| crystal | symmetry | system | functional | result | observed |
|---|---|---|---|---|---|
| tetragonal EuInN(210) | P4/nmm, no. 129 | - | r2SCAN | surface energy 0.6 J m-2 | - |
| La5Au2 | C2/c | - | r2SCAN | mean atomic volume 33 Å3/atom | - |
| ThAl3 | P63/mmc | (10-10) surface | r2SCAN | vacuum work function 3.1 eV | - |
| monoclinic ordered K0.5Na0.5MgSi2O5F | C2, no. 5 | - | r2SCAN | mean atomic volume 12 Å3/atom | K0.5Na0.5MgSi2O5F (C2/m): volume 12.02 Å³/atom (diffraction) |
| tetragonal ordered CaTe0.75S0.25 | P4/mmm, no. 123 | - | HSE06 | calculated Eg^dir 2.29 eV; calculated band-gap energy (incl. SOC) 1.99 eV | - |
| monoclinic LaLu15O16Se8(13-1) | Cm, no. 8 | - | r2SCAN | surface energy 0.9 J m-2 | - |
| monoclinic Ba24Sc23InO60 | Pm, no. 6 | - | r2SCAN | calculated density 5.30 g/cc; energy relative to the most stable decomposition products 18 meV per atom; atomization energy per atom 6.29 eV atom⁻¹ | - |
| Ag2GeTe2Se | Cmc21 | - | HSE06+D3 | calculated Eg^dir 0.89 eV; calculated band-gap energy (incl. SOC) 0.68 eV; calculated density 6.18 g/cc; energy relative to the most stable decomposition products 69 meV per atom | - |
| YCuSn | P63mc | - | r2SCAN | calculated density 6.98 g/cc; energy relative to the most stable decomposition products 7 meV per atom; atomization energy per atom 4.42 eV atom⁻¹; density of states at the Fermi level 0.12 per eV per atom | - |
| Sr2Al6O11 | Pnnm | - | r2SCAN | calculated density 3.79 g/cc; energy relative to the most stable decomposition products -3 meV per atom; atomization energy per atom 6.30 eV atom⁻¹ | - |
| 3R-GaSe | - | - | G0W0 with spin-orbit coupling | calculated band gap Eg 2.2 eV | band gap 2.0 eV |
| KNdO2 | R-3m | - | r2SCAN | heat of formation -2.9 eV atom⁻¹ | - |
| rhombohedral LiNO3(10-17) | R-3c, no. 167 | - | r2SCAN | surface energy 0.3 J m-2 | - |
| Ta3Nb5 | P4/mmm | - | PBEsol | bulk modulus B 192 GPa | - |
| triclinic La8LuSc7O24 | P-1, no. 2 | - | HSE06 | calculated band-gap energy (incl. SOC) 5.86 eV; calculated density 6.14 g/cc; energy relative to the most stable decomposition products 5 meV per atom | - |
| cubic GaAl31N32 | P-43m, no. 215 | - | r2SCAN | calculated density 3.36 g/cc; energy relative to the most stable decomposition products 24 meV per atom; atomization energy per atom 5.76 eV atom⁻¹ | - |